DFT results

compound, symmetry, case, theory, calculated band gap [eV], measured
Sr2PtSn6, P-3m1, "(0001) surface, 18.0 Å film", DFT (LDA), 0.00, -
Ca3Ag2, P4/mbm, "(100) surface, 12.0 Å film", DFT (LDA), 0.00, -
vanadium tin platinum sulfide VSnPtS6, Cm, -, HSE06+D3(BJ), 0.00, -
tetragonal magnesium difluoride, -, -, DFT-r2SCAN, 8.07, band gap 12.4 eV (reflectance)
CaAl2B2O7, R-3c, -, BEEF-vdW, 4.89, -
Ir-Pt-Ni-Al compound IrPtNi2Al4, I4mm, "(100) facet, slab thickness = 4.1 Å", DFT-HSE06, 0.00, -
Nb5Ru6Pt, Immm, "(001) surface, 12.7 Å film", HISS, 0.00, -
Mg-Hf-Zn-Cd compound Mg2Hf2Zn3Cd, Fmmm, -, DFT-r2SCAN, 0.00, -